1. Zr2Se3 (P-31c, trigonal): r2SCAN mean atomic volume 24 Å³/atom
2. Ni5NbTi6 (Cmmm, orthorhombic): r2SCAN mean atomic volume 14 Å³/atom
3. AgY4La3 (P4/mmm, tetragonal): r2SCAN mean atomic volume 33 Å³/atom
4. In2NiCoLa6 (P-1, triclinic): r2SCAN mean atomic volume 31 Å³/atom
5. TiW3P6O24 (P1, triclinic): r2SCAN+U mean atomic volume 14 Å³/atom
6. InZn4Au3Ca2 (P-4m2, tetragonal): r2SCAN mean atomic volume 20 Å³/atom
7. InHg3Ba4 (I4/mmm, tetragonal): r2SCAN mean atomic volume 37 Å³/atom
8. Bi4Rh6La (P-6m2, hexagonal): r2SCAN mean atomic volume 20 Å³/atom
9. SnMgFr2 (Cmcm, orthorhombic): r2SCAN mean atomic volume 50 Å³/atom
10. Pd9Ge2Bi (P4/mmm, tetragonal): r2SCAN mean atomic volume 16 Å³/atom
11. YPdSn (Pnma): r2SCAN mean atomic volume 22 Å³/atom
12. Na4Li5B3O9 (C2/c, monoclinic): r2SCAN mean atomic volume 10 Å³/atom [experiment: volume = 10.00 Å³/atom (diffraction)]
13. SnMnMg14 (Amm2, orthorhombic): r2SCAN mean atomic volume 22 Å³/atom
14. Yb4YO10B3 (Cm, monoclinic): r2SCAN mean atomic volume 13 Å³/atom
15. ScAg2SrF8 (P-1, triclinic): r2SCAN mean atomic volume 14 Å³/atom
16. In3MnMg2S8 (C2/m, monoclinic): r2SCAN mean atomic volume 22 Å³/atom
17. Ag2IrMg8 (Immm, orthorhombic): r2SCAN mean atomic volume 19 Å³/atom
18. La3AsO3 (C2/m, monoclinic): r2SCAN mean atomic volume 21 Å³/atom
19. Li2MnIrO6 (C2): r2SCAN+U mean atomic volume 10 Å³/atom
20. Np4Sc4O11 (Pm, monoclinic): r2SCAN mean atomic volume 14 Å³/atom
21. ScI4 (P-1, triclinic): r2SCAN+rVV10 mean atomic volume 43 Å³/atom
22. YCa3Se4 (Cmmm, orthorhombic): r2SCAN+rVV10 mean atomic volume 25 Å³/atom
23. ZnRhSc4 (F-43m, cubic): r2SCAN mean atomic volume 20 Å³/atom
24. PtPd5Zr2 (Pbam, orthorhombic): r2SCAN mean atomic volume 16 Å³/atom
25. Nb3SI4Cl3 (P3m1, trigonal): r2SCAN+rVV10 mean atomic volume 28 Å³/atom
26. Bi6SnLa2 (C2/m, monoclinic): r2SCAN+rVV10 mean atomic volume 32 Å³/atom
27. C10H14Cl2N2O2Pd (P-1, triclinic): r2SCAN+rVV10 mean atomic volume 10 Å³/atom [experiment: volume = 10.89 Å³/atom (296 K, diffraction)]
28. Sc8C2O (C2/m, monoclinic): r2SCAN mean atomic volume 18 Å³/atom
29. EuCaNBr (R3m, rhombohedral): r2SCAN mean atomic volume 21 Å³/atom
30. NaK3Rb2F6 (C2/m, monoclinic): r2SCAN mean atomic volume 19 Å³/atom
31. MnCsSbSe3 (Cmc21, orthorhombic): r2SCAN+rVV10 mean atomic volume 31 Å³/atom
32. C10H13BrO2 (P21, monoclinic): r2SCAN+rVV10 mean atomic volume 9 Å³/atom